{"compound": "InAl5P6", "space_group": "Cm", "system": "-1% uniaxial strain along [010]", "method": "HSE06@PBE", "calculated band gap [eV]": 2.36}
{"compound": "Hg3Zr", "space_group": "Pm-3m", "experiment": "volume 20.79 Å³/atom (diffraction)", "method": "PBE", "volume [Å³/atom]": 22.1}
{"compound": "InGa3S4", "space_group": "P3m1", "method": "r²SCAN+D3(BJ)", "calculated smallest direct gap [eV]": 1.727}
{"compound": "WReS4", "space_group": "P-6m2", "method": "LDA (VWN)", "density of states within about 0.2 eV of the Fermi level [states/eV per atom]": 0.622, "largest spin moment on one atom [μB]": 0.000}
{"compound": "ordered Sn1.5Si1.5Ge2C", "space_group": "Pmm2", "system": "-2% biaxial strain in the (100) plane", "method": "LDA", "density of states within about 0.4 eV of the Fermi level [states/eV per atom]": 0.118}
{"compound": "Au5HI4", "space_group": "I4/mmm", "method": "r2SCAN", "remark": "doubtful: it includes the strain energy of another functional's geometry", "formation energy [eV/atom]": -0.01}
{"compound": "BNO2", "space_group": "Pmm2", "method": "GW (G₀W₀@PBE)", "calculated band gap [eV]": 3.18}
{"compound": "ordered H2Mg0.5Cd0.5O2", "space_group": "C2/m", "method": "PBE+D3(BJ)", "remark": "without LO-TO splitting", "highest zone-center phonon frequency [cm-1]": 3728}
{"compound": "ZrWMo2N4", "space_group": "P2/m", "system": "-1.5% uniaxial strain along [010]", "method": "r2SCAN", "density of states within about 0.2 eV of the Fermi level [states/eV per atom]": 0.447, "energy relative to the unstrained cell [meV/atom]": 3.039, "uniaxial stress, positive in tension [GPa]": -6.193}
{"compound": "Cr2LaO6Y", "space_group": "R3", "system": "-1% uniaxial strain along [0001]", "method": "PBE", "volume [Å³/atom]": 11.4}
{"compound": "H2PbSnV2", "space_group": "Pmm2", "method": "PW91", "net magnetic moment [μB/atom]": 0.42}
{"compound": "AcH2 (actinium dihydride)", "space_group": "Fm-3m", "system": "-0.75% uniaxial strain along [111]", "method": "r2SCAN", "remark": "without LO-TO splitting", "highest zone-center phonon frequency [cm-1]": 950}
{"compound": "Fe3Mo3Sn2", "space_group": "Amm2", "system": "+2.4% uniaxial strain along [001]", "method": "PBE", "calculated band gap [eV]": 0.00}
{"compound": "TaTi2W3", "space_group": "P3m1", "system": "-0.8% biaxial strain in the (0001) plane", "method": "r2SCAN", "volume [Å³/atom]": 16.3}
{"compound": "C15 V2Zr", "space_group": "Fd-3m", "method": "AM05", "density of states within about 0.2 eV of the Fermi level [states/eV per atom]": 1.889}
{"compound": "anti-K2NiF4-type Ca4OP2", "method": "PBE", "lowest optical phonon at the zone centre (negative if imaginary) [cm⁻¹]": 94.78, "mean electronic relative permittivity": 7.502, "long-wavelength refractive index (mean over directions)": 2.739}
{"compound": "ordered AlSb0.8As0.2", "space_group": "I-4", "method": "r2SCAN", "hole mass (harmonic mean over directions) [m_e]": 0.216, "shear modulus (Hill average) [GPa]": 34.60, "Young's modulus (Hill average) [GPa]": 86.85, "elastic constant C11 [GPa]": 98.42, "elastic constant C12 [GPa]": 35.79}
{"compound": "Fe5Pt", "space_group": "Cmmm", "method": "EAM (force field)", "volume [Å³/atom]": 11.5}
{"compound": "LaYS3 (lanthanum yttrium sulfide)", "space_group": "P3m1", "system": "-0.5% uniaxial strain along [11-20]", "experiment": "unstrained LaYS3 (P21/m): band gap 2.0 eV (at an unstated temperature)", "method": "GW (G₀W₀@PBE)", "calculated smallest direct gap [eV]": 3.088}
{"compound": "rhombohedral perovskite LAO", "system": "-1% biaxial strain in the (0001) plane", "method": "PBEsol", "energy relative to the unstrained cell [meV/atom]": 3.252, "mean in-plane stress, positive in tension [GPa]": -4.558}
{"compound": "ordered Sn0.5Si0.5O2", "space_group": "P2", "system": "-1.2% biaxial strain in the (100) plane", "method": "rigid-ion Morse (force field)", "energy relative to the unstrained cell [meV/atom]": 0.685, "mean in-plane stress, positive in tension [GPa]": -0.606}
{"compound": "AgTlBi2O7", "space_group": "I-4m2", "system": "at 2.5 GPa", "method": "PBEsol", "calculated band gap [eV]": 0.00}
{"compound": "ReSeTe", "space_group": "P-3m1", "method": "PBE+D3(BJ)", "formation energy [eV/atom]": 0.07}
{"compound": "KLaSiS4", "space_group": "P21/m", "system": "+2.4% biaxial strain in the (001) plane", "experiment": "unstrained KLaSiS4 (monoclinic): density 3.127 g/cm³ (single crystal, from X-ray cell)", "method": "r2SCAN", "lattice constant a [Å]": 6.770, "lattice constant b [Å]": 6.776, "lattice constant c [Å]": 8.593, "density [g/cm³]": 2.948, "mean distance to the nearest neighbour [Å]": 2.396, "shortest distance from Si to its first shell of neighbours [Å]": 2.105}